| Compound | Space group | System | Method | Remark | Result | observed |
|---|---|---|---|---|---|---|
| tetragonal strontium iron niobate (Sr<sub>2</sub>FeNbO<sub>6</sub>) | P4/mmm, #123 | - | LAK | doubtful: it includes the strain energy of another functional's geometry | formation energy -2.85 eV per atom | - |
| β-trisilicon tetranitride | P6<sub>3</sub>/m, #176 | biaxially strained by -1.6% in the (0001) plane | DFT-PBEsol | - | lattice constant a 7.503 Å; lattice constant c 2.932 Å; density 3.259 g/cm³; mean distance to the nearest neighbour 1.718 Å; shortest distance from N to its first shell of neighbours 1.713 Å; longest distance from N to its first shell of neighbours 1.732 Å | unstrained Si3N4 (P63/m): density = 3.2 g/cm³ (ceramic, hot-pressed, >95% Si3N4); unstrained Si3N4 (β, P63/m): a = 7.586, c = 2.902 Å |
| selenospinel CuRh<sub>2</sub>Se<sub>4</sub> | - | - | DFT-r2SCAN | - | volume 19.6 Å³ per atom | - |
| tetragonal PtCuAl<sub>2</sub> | P4mm, #99 | - | LDA (VWN) | - | density of states within about 0.2 eV of the Fermi level 0.332 states/eV per atom; mean Fermi velocity 8.024 10⁵ m/s | - |
| PdCoSe2 | R-3m | -1.2% biaxial strain in the (0001) plane | DFT-PBEsol | - | volume 17.3 Å³ per atom | - |
| monoclinic Sn<sub>2</sub>GeSiO<sub>8</sub> | C2, #5 | under biaxial strain of -1.5% in the (001) plane, other dimensions fixed | DFT-PBE | - | electron effective mass 0.47 electron masses | - |
| rock-salt HfN | Fm-3m | - | DFT-PBE | - | elastic constant C44 120.7 GPa; Poisson's ratio (Hill average) 0.254; longitudinal speed of sound in a polycrystal 5.948 km/s; transverse speed of sound in a polycrystal 3.416 km/s; elastic Debye temperature 498.3 K | C44 = 150 GPa (295 K, neutron scattering), Poisson's ratio = 0.25 (cubic), Debye temperature = 421 K (B1, calorimetric, computed per mole of metal atoms, not per mole of all atoms, low-temperature specific heat) |
| orthorhombic magnesium metasilicate (MgSiO<sub>3</sub>) | Imm2, #44 | initially of Imm2 symmetry | DFT-PBEsol | - | bulk modulus 210 GPa | MgSiO3 (orthorhombic perovskite, Pnma): bulk modulus = 254 GPa |